DFT results

Formula; Space group; Theory; Result; observed
CrS₆V₂; P2/c; r²SCAN+rVV10 shifted to the HSE06 gap; "n_∞ 4.26; optical dielectric constant 18.2; refractive index at 589 nm 3.18; birefringence in the long-wavelength limit 1.893; birefringence value (Δn) at λ = 589 nm 0.096; direct-transition absorption onset at α = 1 × 10⁴ cm⁻¹ 0.76 eV"; -
Ra2Pt3O8; C2/m; r²SCAN shifted to the HSE06 gap; "n_∞ 2.26; optical dielectric constant 5.10; refractive index at 589 nm 2.38; birefringence in the long-wavelength limit 0.196; birefringence value (Δn) at λ = 589 nm 0.225; direct-transition absorption onset at α = 1 × 10⁴ cm⁻¹ 2.48 eV"; -
WAs2O8; C2/m; r²SCAN+rVV10 shifted to the HSE06 gap; "n_∞ 1.93; optical dielectric constant 3.71; refractive index at 589 nm 1.97; birefringence in the long-wavelength limit 0.136; birefringence value (Δn) at λ = 589 nm 0.140; Abbe number 30"; -
CsFS₂Th; P2₁/m; r²SCAN+rVV10 shifted to the HSE06 gap; "n_∞ 1.98; optical dielectric constant 3.94; refractive index at 589 nm 2.06; birefringence in the long-wavelength limit 0.233; birefringence value (Δn) at λ = 589 nm 0.277; Abbe number 18"; -
Bi₂GaRb₃; Ibam; r²SCAN+rVV10 shifted to the HSE06 gap; "n_∞ 3.18; optical dielectric constant 10.1; refractive index at 589 nm 3.11; birefringence in the long-wavelength limit 0.199; birefringence value (Δn) at λ = 589 nm 0.974; direct-transition absorption onset at α = 1 × 10⁴ cm⁻¹ 0.64 eV"; -
BeMgS₂; I4̄2d; r²SCAN shifted to the HSE06 gap; "n_∞ 2.10; optical dielectric constant 4.41; refractive index at 589 nm 2.16; birefringence in the long-wavelength limit 0.005; birefringence value (Δn) at λ = 589 nm 0.005; Abbe number 28"; -
BiCa₂LaO₆; P2₁/c; r²SCAN shifted to the HSE06 gap; "n_∞ 2.00; optical dielectric constant 4.00; refractive index at 589 nm 2.06; birefringence in the long-wavelength limit 0.049; birefringence value (Δn) at λ = 589 nm 0.054; Abbe number 24"; -
Cs₂F₁₀H₄Pd; P2₁/c; r²SCAN shifted to the HSE06 gap; "n_∞ 1.51; optical dielectric constant 2.29; refractive index at 589 nm 1.53; birefringence in the long-wavelength limit 0.044; birefringence value (Δn) at λ = 589 nm 0.046; Abbe number 42"; -
C₁₂H₁₀Li₂N₄O₁₀; P2₁/m; r²SCAN+rVV10 shifted to the HSE06 gap; "n_∞ 1.74; optical dielectric constant 3.04; refractive index at 589 nm 1.78; birefringence in the long-wavelength limit 0.421; birefringence value (Δn) at λ = 589 nm 0.462; Abbe number 27"; -
Cs3K2AuBi2; R-3m; r²SCAN shifted to the HSE06 gap with spin–orbit coupling; "n_∞ 2.82; optical dielectric constant 7.95; refractive index at 589 nm 3.40; birefringence in the long-wavelength limit 0.602; birefringence value (Δn) at λ = 589 nm 0.943; direct-transition absorption onset at α = 1 × 10⁴ cm⁻¹ 1.25 eV"; -
BiF₃N; C2/c; r²SCAN shifted to the HSE06 gap with spin–orbit coupling; "n_∞ 1.66; optical dielectric constant 2.75; refractive index at 589 nm 1.68; birefringence in the long-wavelength limit 0.103; birefringence value (Δn) at λ = 589 nm 0.109; Abbe number 37"; -
In4As3P; Pmm2; r²SCAN+rVV10 shifted to the HSE06 gap; "n_∞ 3.33; optical dielectric constant 11.1; refractive index at 589 nm 3.72; birefringence in the long-wavelength limit 0.012; birefringence value (Δn) at λ = 589 nm 0.012; direct-transition absorption onset at α = 1 × 10⁴ cm⁻¹ 0.72 eV"; -
NiHfTeO6; P-31c; r²SCAN+U shifted to the HSE06 gap; "n_∞ 1.99; optical dielectric constant 3.97; refractive index at 589 nm 2.03; birefringence in the long-wavelength limit 0.118; birefringence value (Δn) at λ = 589 nm 0.124; Abbe number 37"; -
F₆FrOs; R3̄; r²SCAN shifted to the HSE06 gap; "n_∞ 1.59; optical dielectric constant 2.51; refractive index at 589 nm 1.60; birefringence in the long-wavelength limit 0.012; birefringence value (Δn) at λ = 589 nm 0.012; Abbe number 45"; -
CdCl₆LaRb; P3̄1c; r²SCAN+rVV10 shifted to the HSE06 gap; "n_∞ 1.67; optical dielectric constant 2.80; refractive index at 589 nm 1.70; birefringence in the long-wavelength limit 0.022; birefringence value (Δn) at λ = 589 nm 0.025; Abbe number 39"; -
inverse perovskite lithium barium fluoride; -; r²SCAN shifted to the HSE06 gap; "n_∞ 1.56; optical dielectric constant 2.43; refractive index at 589 nm 1.57; Abbe number 97; direct-transition absorption onset at α = 1 × 10⁴ cm⁻¹ 9.60 eV; theoretical onset energy in excess of the band gap E_g 0.85 eV"; refractive index 1.544 (powder, at 589 nm, grain immersion)
Cl₂F₂RbSb; P2/c; r²SCAN+rVV10 shifted to the HSE06 gap; "n_∞ 1.79; optical dielectric constant 3.20; refractive index at 589 nm 1.83; birefringence in the long-wavelength limit 0.281; birefringence value (Δn) at λ = 589 nm 0.324; Abbe number 25"; -
Sr3Mg2Cu2P4; P-3m1; r²SCAN shifted to the HSE06 gap; "n_∞ 2.92; optical dielectric constant 8.55; refractive index at 589 nm 3.54; birefringence in the long-wavelength limit 0.216; birefringence value (Δn) at λ = 589 nm 0.502; direct-transition absorption onset at α = 1 × 10⁴ cm⁻¹ 1.87 eV"; -
Pb2ZrTiO6; P4mm; r²SCAN shifted to the HSE06 gap; "n_∞ 2.33; optical dielectric constant 5.44; refractive index at 589 nm 2.41; birefringence in the long-wavelength limit 0.006; birefringence value (Δn) at λ = 589 nm 0.002; Abbe number 23"; "PbZr0.5Ti0.5O3 (alloy, P4mm): refractive index 2.54 (film, ellipsometry at 633 nm); PbZr0.5Ti0.5O3 (perovskite, P4mm): electronic permittivity 5.64 (film, spectroscopic ellipsometry)"
selenium monosulfide; P1; r²SCAN+rVV10 shifted to the HSE06 gap; "n_∞ 2.70; optical dielectric constant 7.28; refractive index at 589 nm 3.02; birefringence in the long-wavelength limit 0.681; birefringence value (Δn) at λ = 589 nm 0.832; direct-transition absorption onset at α = 1 × 10⁴ cm⁻¹ 2.48 eV"; -
Rb3Bi2Cl6F3; P-3m1; r²SCAN+rVV10 shifted to the HSE06 gap; "n_∞ 1.79; optical dielectric constant 3.20; refractive index at 589 nm 1.83; birefringence in the long-wavelength limit 0.009; birefringence value (Δn) at λ = 589 nm 0.009; Abbe number 25"; -
Bi₂HfO₆Sr; R3; r²SCAN shifted to the HSE06 gap with spin–orbit coupling; "n_∞ 2.26; optical dielectric constant 5.12; refractive index at 589 nm 2.37; birefringence in the long-wavelength limit 0.062; birefringence value (Δn) at λ = 589 nm 0.083; Abbe number 15"; -
K₂S₅Th₂; Cmce; r²SCAN+rVV10 shifted to the HSE06 gap; "n_∞ 2.38; optical dielectric constant 5.67; refractive index at 589 nm 2.54; birefringence in the long-wavelength limit 0.229; birefringence value (Δn) at λ = 589 nm 0.322; direct-transition absorption onset at α = 1 × 10⁴ cm⁻¹ 3.02 eV"; -
europium molybdate; C2/c; r²SCAN shifted to the HSE06 gap; "n_∞ 2.05; optical dielectric constant 4.20; refractive index at 589 nm 2.11; birefringence in the long-wavelength limit 0.059; birefringence value (Δn) at λ = 589 nm 0.070; Abbe number 17"; -
Ba₂Ge₂O₇Zn; P4̄2₁m; r²SCAN shifted to the HSE06 gap; "n_∞ 1.74; optical dielectric constant 3.03; refractive index at 589 nm 1.76; birefringence in the long-wavelength limit 0.029; birefringence value (Δn) at λ = 589 nm 0.030; Abbe number 47"; refractive index 1.752 (at 589 nm, middle principal value)
Br₈Ce₂Sn; C2/m; r²SCAN+rVV10 shifted to the HSE06 gap; "n_∞ 1.98; optical dielectric constant 3.92; refractive index at 589 nm 2.03; birefringence in the long-wavelength limit 0.134; birefringence value (Δn) at λ = 589 nm 0.155; Abbe number 27"; -
ordered WTe₀.₅SeS₀.₅; P3m1; r²SCAN+rVV10 shifted to the HSE06 gap; "n_∞ 3.66; optical dielectric constant 13.4; refractive index at 589 nm 4.28; birefringence in the long-wavelength limit 0.788; birefringence value (Δn) at λ = 589 nm 1.087; direct-transition absorption onset at α = 1 × 10⁴ cm⁻¹ 1.28 eV"; -
ordered InI₀.₂Br₀.₈; C2/m; r²SCAN+rVV10 shifted to the HSE06 gap; "n_∞ 2.76; optical dielectric constant 7.61; refractive index at 589 nm 3.35; birefringence in the long-wavelength limit 0.106; birefringence value (Δn) at λ = 589 nm 0.333; direct-transition absorption onset at α = 1 × 10⁴ cm⁻¹ 1.36 eV"; -
C₃H₈N₁₀O; P1̄; r²SCAN+rVV10 shifted to the HSE06 gap; "n_∞ 1.70; optical dielectric constant 2.90; refractive index at 589 nm 1.73; birefringence in the long-wavelength limit 0.309; birefringence value (Δn) at λ = 589 nm 0.330; Abbe number 39"; -
RbAgPu2Br8; P2/m; r²SCAN+rVV10 shifted to the HSE06 gap; "n_∞ 1.82; optical dielectric constant 3.31; refractive index at 589 nm 1.86; birefringence in the long-wavelength limit 0.111; birefringence value (Δn) at λ = 589 nm 0.130; Abbe number 28"; -
YTcO4Br; C2/m; r²SCAN shifted to the HSE06 gap; "n_∞ 2.09; optical dielectric constant 4.39; refractive index at 589 nm 2.19; birefringence in the long-wavelength limit 0.210; birefringence value (Δn) at λ = 589 nm 0.247; direct-transition absorption onset at α = 1 × 10⁴ cm⁻¹ 2.42 eV"; -
C₃₁H₂₆N₂O₄S₂; P1; r²SCAN+rVV10 shifted to the HSE06 gap; "n_∞ 1.97; optical dielectric constant 3.90; birefringence in the long-wavelength limit 0.370; birefringence value (Δn) at λ = 589 nm 1.476; direct-transition absorption onset at α = 1 × 10⁴ cm⁻¹ 1.71 eV; theoretical onset energy in excess of the band gap E_g 0.01 eV"; -